First-principles data

AgIn (I4_1/amd) was studied in PET-OMat-S (machine-learned potential), where its cell volume per atom equals 21 Å³/atom. Within PET-MAD-S 1.6 (machine-learned potential), Zr3Cu4Si2 (P-62m) is found to have a cell volume per atom of 15 Å³/atom. When Zr3Cu4Si2 (P-62m) is measured, the volume is 15.55 Å³/atom (diffraction). BiAsS (C2/m) (under 1 GPa pressure) was studied in HSE06+D3(BJ), where its cell volume per atom equals 24 Å³/atom. Within DFT-HSE06, Ba4NiPt (P2/m) is found to have a cell volume per atom of 45 Å³/atom. Within PET-OMAD-S (machine-learned potential), Mg3ZnO4 (C2/m) (-1.5% biaxial strain in the (100) plane) is found to have a cell volume per atom of 9 Å³/atom. Within DFT (LDA), CaCo2SiP (I4mm) is found to have a cell volume per atom of 13 Å³/atom. Within GFN1-xTB (tight binding), fcc palladium is found to have a cell volume per atom of 16 Å³/atom. Experimentally, it has a volume of 14.71 Å³/atom (diffraction). SnTaNbO6 (Cm) was studied in DFT-PBEsol, where its cell volume per atom equals 14 Å³/atom.